Computed values

With r²SCAN+U+rVV10, we obtain for CoCu$_2$O$_3$ in #59 a magnetic moment per atom of 0.0 Bohr magnetons per atom.
With r²SCAN, we obtain for NbO$_4$Rh in #12 a density of 6.41 g/cm³, a ΔE vs. competing phases of -13 meV/atom and an energy of cohesion of 5.94 eV/atom.
With r²SCAN, we obtain for Fe$_2$PSi in #31 a max. atomic moment of 1.25 Bohr magnetons, a spontaneous magnetization of 0.00 T, an absolute spin polarisation at the Fermi level of 0.0 % and an energy of the lowest non-ferromagnetic order relative to the ferromagnetic state of -14 meV per magnetic atom.
Calculations on Li2Mg5Ge3 in P3m1 with r²SCAN yield an incompressibility of 51 GPa.
Calculations on C$_2$TaV in #166 with r²SCAN yield a density of 10.52 g/cm³ and an electronic density of states at the Fermi level N(E$_F$) of 0.38 per eV per atom.
Calculations on AgBr$_6$MnRu in #149 with r²SCAN+U+rVV10 yield a max. atomic moment of 4.52 Bohr magnetons, a spontaneous magnetization of 0.00 T and an energy of the lowest non-ferromagnetic order relative to the ferromagnetic state of -2.7 meV per magnetic atom.
With r²SCAN+rVV10, we obtain for Cl$_2$F$_2$Nb in #71 an E$_{form}$ of -2.5 eV/atom.
With r²SCAN, we obtain for YNi3ZnB in P6/mmm a volume per atom of 13 Å³ per atom.
With r²SCAN+U+rVV10, we obtain for Cl$_4$FeRb in #38 a magnetic moment per atom of 0.0 Bohr magnetons per atom.
With GGA-PBE, we obtain for ErFe2Si2 in I4/mmm (no spin) an incompressibility of 148 GPa.
With r²SCAN+rVV10, we obtain for CoAsTe in Pmn21 a volume per atom of 18 Å³ per atom.
Calculations on Al$_2$CoO$_4$ spinel with GGA-PBE yield a theoretical E$_g$ of 1.1 eV. When Al2CoO4 (Fd-3m) is measured, the band gap is 3.9 eV (powder, nanostructure, diffuse reflectance).
With r²SCAN+rVV10, we obtain for CsF$_3$V in #194 a largest altermagnetic splitting between spin-up and spin-down bands of 0.01 eV, an average altermagnetic spin splitting of 0.001 eV and an energy by which the lowest altermagnetic ordering is favored over its best non-AM competitor of -0.1 meV per magnetic atom.
Calculations on SnTiV in #107 with r²SCAN yield an E$_{form}$ of -0.2 eV/atom.
With PBE0, we obtain for Lu4B2O9 in P21/c a volume per atom of 11 Å³ per atom.
With r²SCAN, we obtain for AlTaO4 in F-43m a volume per atom of 24 Å³ per atom. Experiment gives AlTaO4 (C2/m) a volume of 11.73 Å³/atom (diffraction).
With r²SCAN, we obtain for FeO$_6$V$_2$ in #136 a density of 4.78 g/cm³, a ΔE vs. competing phases of 59 meV/atom and an energy of cohesion of 5.71 eV/atom.
With r²SCAN, we obtain for Li$_2$N$_2$Si in #19 a theoretical E$_g$ of 4.2 eV.
With r²SCAN+rVV10, we obtain for O$_6$Si$_2$V in #2 (remark: the magnetic order is undecided) a magnetic moment per atom of 0.1 Bohr magnetons per atom.
Calculations on Ba3FeN3 in P63/m with r²SCAN yield an E$_{form}$ of -0.7 eV/atom.
Calculations on Cs$_2$KLaP$_2$ in #72 (start: r²SCAN) with GW (G0W0@r²SCAN) yield a theoretical E$_g$ of 2.4 eV.
With r²SCAN, we obtain for FeV2Se4 in C2/m an E$_{form}$ of -0.8 eV/atom.
Calculations on O$_4$Sr$_2$Ti in #62 with r²SCANh yield a theoretical E$_g$ of 5.1 eV. Experimentally, O4Sr2Ti (I4/mmm) has a band gap of 3.25 eV (powder, photoelectrochemical photocurrent spectrum).
With r²SCAN, we obtain for Al$_3$EuIr in #107 a modulus of rigidity (G) of 37 GPa and an elastic modulus (E) of 98 GPa.